* bismuth(III) sulfide (Bi₂S₃) (R-3c, rhombohedral), +1.6% uniaxial strain along [0001]: rev-vdW-DF2 (remark: without LO-TO splitting) ω_max(Γ) 275 cm^-1
* NbRu₃Si₄ (R3, rhombohedral): MACE-MPA-0 (machine-learned potential) (remark: without LO-TO splitting) ω_max(Γ) 393 cm^-1
* AuTi₃ (P4/mmm, tetragonal), -1% biaxial strain in the (001) plane: HSE12s (remark: without LO-TO splitting) ω_max(Γ) 271 cm^-1
* AuCdNi₂ (P4/mmm, tetragonal): DFT-PBEsol (remark: without LO-TO splitting) ω_max(Γ) 231 cm^-1
* Fe₂NiW (I4/mmm, tetragonal): DFT-PBEsol (remark: without LO-TO splitting) ω_max(Γ) 257 cm^-1
* Ir₂PtTi₃ (P4/mmm, tetragonal): DFT-r2SCAN (remark: without LO-TO splitting) ω_max(Γ) 303 cm^-1
* zirconium germanate (ZrGeO₄) (Cmmm, orthorhombic): rigid-ion Morse (force field) (remark: without LO-TO splitting) ω_max(Γ) 956 cm^-1 [measured: ZrGeO4 (I41/a): highest zone-centre phonon = 802 cm⁻¹ (powder, Raman spectroscopy)]
* CaTiPt2Sn (I-4m2), on the lattice of CaTiPt2Al: PET-MAD-S 1.6 (machine-learned potential) (remark: without LO-TO splitting) ω_max(Γ) 273 cm^-1
* Ge₆Si₃Sn (Cm, monoclinic): GFN1-xTB (tight binding) (remark: without LO-TO splitting) ω_max(Γ) 348 cm^-1
* BeCdSSe (Cm, monoclinic): DFT-PBEsol (remark: without LO-TO splitting) ω_max(Γ) 522 cm^-1
* Na2TlPSe4 (I-42m), at 6 GPa: DFT-PBEsol (remark: without LO-TO splitting) ω_max(Γ) 426 cm^-1
* Ge₄TaV (C2/m, monoclinic), at 5 GPa: DFT-r2SCAN (remark: without LO-TO splitting) ω_max(Γ) 267 cm^-1
* CuH₆IrK₂ (P-3m1, trigonal): MACE-MPA-0 (machine-learned potential) (remark: without LO-TO splitting) ω_max(Γ) 1886 cm^-1
* GaRh₂Zn (P4/mmm, tetragonal): DFT-HSE06 (remark: without LO-TO splitting) ω_max(Γ) 239 cm^-1
* manganese aluminum (MnAl) (Pm-3m, cubic), +2% biaxial strain in the (111) plane: SevenNet-l3i5 (machine-learned potential) (remark: without LO-TO splitting) ω_max(Γ) 307 cm^-1
* BaSiN2 (I-42d): SOGGA (remark: without LO-TO splitting) ω_max(Γ) 972 cm^-1
* GaIn₃SSe₃ (R3m, rhombohedral), +3% shear strain between [1-100] and [0001]: HSE06+D3(BJ) (remark: without LO-TO splitting) ω_max(Γ) 287 cm^-1
* zinc monoarsenide (ZnAs) (Pbca, orthorhombic), -1.6% uniaxial strain along [010]: DFT-r2SCAN (remark: without LO-TO splitting) ω_max(Γ) 261 cm^-1
* AsBrTe (P3m1, trigonal), on the lattice of TeAsCl: DFT (LDA) (remark: without LO-TO splitting) ω_max(Γ) 242 cm^-1
* As₂Ga₃In₂Sb₃ (R3m, rhombohedral), +1% biaxial strain in the (10-10) plane, other dimensions held: PET-OMAD-S (machine-learned potential) (remark: without LO-TO splitting) ω_max(Γ) 234 cm^-1
* B33 HfNi: PET-OMAD-S (machine-learned potential) (remark: without LO-TO splitting) ω_max(Γ) 219 cm^-1
* antiperovskite CNi₃Zn: DFT-PBEsol (remark: without LO-TO splitting) ω_max(Γ) 634 cm^-1
* MnNiPdS₆ (P312, trigonal): r2SCAN+rVV10 (remark: not the ground state; without LO-TO splitting) ω_max(Γ) 366 cm^-1
* KAgH2F4 (I422): DFT-HSE06 (remark: without LO-TO splitting) ω_max(Γ) 1338 cm^-1
* AlAuCuZn (P4mm, tetragonal): DFT-PBEsol (remark: without LO-TO splitting) ω_max(Γ) 300 cm^-1
* CrB-type scandium monosilicide: DFT-r2SCAN (remark: without LO-TO splitting) ω_max(Γ) 393 cm^-1
* BaMnSb (P4/nmm): DFT-HSE06 (remark: not the ground state; without LO-TO splitting) ω_max(Γ) 160 cm^-1
* Br₂CaSr (R-3m, rhombohedral), -3% uniaxial strain along [1-100]: DFT-r2SCAN (remark: without LO-TO splitting) ω_max(Γ) 160 cm^-1
* HfPt₃S₈ (P-3m1, trigonal), +3% biaxial strain in the (0001) plane: MACE-MPA-0+D3(BJ) (machine-learned potential) (remark: without LO-TO splitting) ω_max(Γ) 321 cm^-1
* O₆RuSr₂Tl (Fm-3m, cubic): DFT-r2SCAN (remark: not the ground state; without LO-TO splitting) ω_max(Γ) 803 cm^-1
* GeTe (Cmc21), on the lattice of SiTe: r2SCAN+D3(BJ) (remark: without LO-TO splitting) ω_max(Γ) 293 cm^-1 [measured: unstrained GeTe (rhombohedral ferroelectric, R3m): highest zone-centre phonon = 127 cm⁻¹ (Raman scattering)]
* Co₃RuSc₂ (R-3m, rhombohedral): MACE-MPA-0 (machine-learned potential) (remark: without LO-TO splitting) ω_max(Γ) 289 cm^-1